{"compound": "aluminum molybdenum oxide Al2MoO6", "space_group": "P42/mnm, tetragonal", "system": "(001) surface plane, t_film = 17.1 Å", "method": "r2SCAN", "surface energy [J m-2]": 1.55}
{"compound": "calcium manganese iodide Ca2MnI6", "space_group": "R-3, rhombohedral", "method": "optB88-vdW", "largest atomic spin magnetic moment [μB]": 4.585}
{"compound": "USb", "space_group": "Fm-3m", "method": "r2SCAN", "density of states within about 0.4 eV of the Fermi energy [states/eV per atom]": 1.261, "spin polarisation of the electronic states near the Fermi level [%]": 76.19, "largest atomic spin magnetic moment [μB]": 2.615, "expt.": "ordered moment 2.8 μB (for U)"}
{"compound": "zirconium titanium nitride Zr3TiN", "space_group": "R-3m, rhombohedral", "method": "HSE06", "density of states within about 0.4 eV of the Fermi energy [states/eV per atom]": 0.733}